According to DFT-PBEsol, the L12 Fe$_3$Ge (1 1 1) surface (6.2 Å slab) has a magnetic moment per atom of 1.65 Bohr magnetons per atom.
In experiments on GeSe (Pnma), the electron affinity is 4.27 eV (ionisation energy less the band gap). According to DFT (LDA), the (100) surface of GeSe (Imm2) (11.3 Å film) has an EA of 4.50 eV.
According to DFT (r2SCAN), Co substituting for Fe (next to 4 Fe and 8 Ni) in MnFe6PtNi2 (P4mm) (16.7% Co) has an electronic density of states near the Fermi level (within about 0.4 eV) of 0.785 states/eV per atom, a spin polarisation of the electronic states near the Fermi level of -60.93 %, a total spin moment per cell of 21.83 Bohr magnetons and a max. atomic spin moment m$_s$ of 3.597 Bohr magnetons.
According to hybrid DFT (HSE06), Fe replacing Ag (Fe$_{Ag}$) (3-fold site) in Ag$_5$Pb$_2$O$_6$ (P$\bar{3}$1m) (1/10 substitution) has an electronic density of states near the Fermi level (within about 0.4 eV) of 0.051 states/eV per atom, a spin polarisation of the electronic states near the Fermi level of -0.71 %, a total spin moment per cell of 4.039 Bohr magnetons and a max. atomic spin moment m$_s$ of 3.487 Bohr magnetons.